Simulation summary

We ran PBE on Li2NaCrF6 (space group Fm-3m) and found that its crystal density is 2.509 g/cm3, its average nearest-neighbor distance is 2.127 Å, its lattice parameter a is 8.128 Å and its mean distance d_avg of the 12 nearest atoms from the Li site is 2.876 Å.
We ran PBE on CoBi2GeO6 (space group R3) (-1.5% biaxial strain in the (0001) plane) and found that its density of electronic states g(E) within roughly 0.2 eV on either side of the Fermi level is 0.614 states/eV per atom, its spin polarisation near the Fermi level is -99.97 % and its largest atomic spin magnetic moment is 2.482 μB.
We ran PBEsol on ordered Zr0.25Ti0.75Si (space group #11) (uniaxial strain ε = +1.5% along [010]) (remark: doubtful: the average over energy may be far from the value at the Fermi level itself, and can even change the other way) and found that its density of electronic states g(E) within roughly 0.4 eV on either side of the Fermi level is 0.384 states/eV per atom.
When lithium indium oxide (LiInO2) (space group #166) is calculated with PBEsol, the Debye characteristic temperature from elastic data is 429.9 K.
When As2FeGaO6 (space group #146) is calculated with MACE-MPA-0 (machine-learned potential), the V/N is 13.6 Å3/atom.
When a free-standing 2D crystal of tin monoxide (SnO) is calculated with PBEsol, the E_vac − E_VBM is 5.54 eV.
When ordered PbS0.2Se0.2Te0.6 (space group #107) (uniaxial strain ε = -1.6% along [001]) is calculated with GFN1-xTB (tight binding), the V/N is 27.7 Å3/atom.
When In4PAs2Sb (space group I-42m) is calculated with r2SCAN, the frequency of the lowest Γ-point optical mode (negative values denote imaginary frequencies) is 51.78 cm⁻¹.
We ran r2SCAN on Ti2HgC2 (space group #99) (uniaxial strain ε = -1.5% along [110]) and found that its calculated band gap is 0.00 eV.
When ordered Na2AuSb0.5As0.5 (space group #38) is calculated with PET-MAD-S 1.6 (machine-learned potential), the shear modulus (VRH average) is 13.23 GPa and the Young's modulus E in the Hill approximation is 33.93 GPa.
When a free-standing 2D crystal of WSeTe (strained -2.4% along both in-plane axes) is calculated with WC, the calculated band gap is 1.36 eV.
When Sn2GeTe3 (space group P-3m1) (+1% biaxial strain in the (0001) plane) is calculated with PBEsol, the εzz (z normal to the (0001) plane) is -1.005 %.
We ran PBEsol on Sn2GeSiO8 (space group I-4) (remark: doubtful) and found that its orientationally averaged effective hole mass (harmonic average) is 7.569 m₀.
When rock-salt gallium nitride is calculated with r2SCAN, the bulk modulus is 246 GPa. In the lab, it shows a bulk modulus of 208 GPa (NaCl type, bulk material, high-pressure phase, high-pressure X-ray diffraction).
We ran PET-OMat-S (machine-learned potential) on manganese telluride (MnTe) (space group #36) (uniaxial strain ε = -0.75% along [010]) and found that its V/N is 32.3 Å3/atom. When unstrained MnTe (P63/mmc) is measured, the volume is 26.62 Å³/atom (diffraction).
When Co3InPbS2 (space group #166) is calculated with PBE (remark: doubtful: the gap is so narrow that the bands may be inverted), the orientationally averaged effective hole mass (harmonic average) is 0.306 m₀.